MACE-MPA-0+D3(BJ) (machine-learned potential) predicts that baddeleyite-type titanium(IV) oxide has a mean atomic volume of 9.7 Å3/atom. In the lab, it shows a volume of 8.68 Å³/atom (diffraction). PBEsol predicts that PbAl2S4 [Cccm] (-1% biaxial strain in the (001) plane) has a mean atomic volume of 22.2 Å3/atom. SevenNet-l3i5 (machine-learned potential) predicts that Mg2Mn2SeTe3 [P3m1, No. 156] (remark: not the ground state) has a mean atomic volume of 24.8 Å3/atom. MACE-MPA-0+D3(BJ) (machine-learned potential) predicts that HfZrSn2S8 [C2/m] has a mean atomic volume of 22.9 Å3/atom. PBEsol gives MnPd [C2/m] (at 12 GPa) a mean atomic volume of 13.1 Å3/atom. In experiments on MnPd (P4/mmm) at ambient pressure, the volume is 14.84 Å³/atom (diffraction). MACE-MPA-0 (machine-learned potential) gives the lanthanum platinum boride LaPt3B [P6/mmm, No. 191] (-1.6% (0001) biaxial strain) a mean atomic volume of 17.0 Å3/atom. MACE-MPA-0 (machine-learned potential) gives Na2LiSbO4 [P-6m2, No. 187] (-0.5% (0001) biaxial strain) a mean atomic volume of 13.3 Å3/atom. PET-OMat-S (machine-learned potential) predicts that the tantalum silicide TaSi [Cmmm, No. 65] has a mean atomic volume of 15.9 Å3/atom. rev-vdW-DF2 gives the tin oxide Sn5O6 [P2_1/c, No. 14] (+3.6% uniaxial deformation along [001]) a mean atomic volume of 18.1 Å3/atom. LDA gives Mg2C [Fm-3m] (-3.6% uniaxial strain along [001]) a mean atomic volume of 12.4 Å3/atom. rev-vdW-DF2 gives purple plague (AuAl2) [Fm-3m] (at 16 GPa) a mean atomic volume of 16.5 Å3/atom. In the lab, AuAl2 (Fm-3m) at ambient pressure shows a volume of 18.00 Å³/atom (diffraction). MACE-MPA-0 (machine-learned potential) gives the cesium bismuth tantalum chloride Cs4BiTaCl12 [P-3m1, No. 164] a mean atomic volume of 40.3 Å3/atom. PBE gives the chromium iron arsenide CrFeAs2 [Pmc2_1, No. 26] (remark: doubtful) a mean atomic volume of 14.9 Å3/atom. PBE gives Pb2SSe [R-3m, No. 166] (-1.5% uniaxial deformation along [1-100]) a mean atomic volume of 28.4 Å3/atom. r2SCAN gives Mg5Zn2O7 [C2/m] a mean atomic volume of 9.4 Å3/atom. PET-MAD-S 1.6 (machine-learned potential) predicts that HgTe (mercury(II) telluride) [P3_221, No. 154] has a mean atomic volume of 33.3 Å3/atom. In the lab, HgTe (F-43m) shows a volume of 34.01 Å³/atom (diffraction). r2SCAN+D3(BJ)-ATM gives Ti8C5 [R-3m] (+1% biaxial strain in the (11-20) plane) a mean atomic volume of 12.4 Å3/atom. PBEsol gives ZrSi2O6 [C222, No. 21] (under 1.5 GPa pressure) a mean atomic volume of 16.9 Å3/atom. PBE predicts that the sodium scandium iodide Na3ScI6 [Fm-3m, No. 225] (under 4.5 GPa pressure) has a mean atomic volume of 34.9 Å3/atom. revTPSS gives CdMgSSe [P3m1] a mean atomic volume of 26.1 Å3/atom. GFN1-xTB (tight binding) gives the indium aluminum phosphide InAlP2 [P-4m2, No. 115] (+1% uniaxial deformation along [110]) a mean atomic volume of 23.8 Å3/atom. r2SCAN+D3(BJ) gives AlSb [F-43m] a mean atomic volume of 29.0 Å3/atom. In experiments on it, the volume is 28.86 Å³/atom (diffraction). MACE-MPA-0 (machine-learned potential) gives the magnesium zinc oxide MgZn4O5 [R-3m, No. 166] a mean atomic volume of 10.1 Å3/atom. PBE gives TiNbGa2 [Pmmm] (-2.25% biaxial strain in the (001) plane) a mean atomic volume of 15.8 Å3/atom. PBEsol predicts that the tantalum tungsten carbide TaW3C2 [P6_3/mmc, No. 194] (under 8 GPa pressure) has a mean atomic volume of 12.4 Å3/atom. PBE gives LaSi2TaO8 [I-4, No. 82] a mean atomic volume of 10.9 Å3/atom. PBEsol predicts that B4SbAs3 [P-43m, No. 215] has a mean atomic volume of 14.7 Å3/atom. PBE gives the niobium titanium germanide NbTiGe2 [Pmmm, No. 47] a mean atomic volume of 16.6 Å3/atom. r2SCAN gives InBAsSb [R3m, No. 160] a mean atomic volume of 23.3 Å3/atom. optB88-vdW predicts that SiGe [P63/mmc] has a mean atomic volume of 19.3 Å3/atom. PET-OMat-S (machine-learned potential) gives intermetallic EuMg2Bi2 [P-3m1, No. 164] a mean atomic volume of 31.9 Å3/atom. In experiments on it, the volume is 30.90 Å³/atom (173 K, diffraction). PBE gives Pb2GeSiO8 [C2/m, No. 12] a mean atomic volume of 11.6 Å3/atom.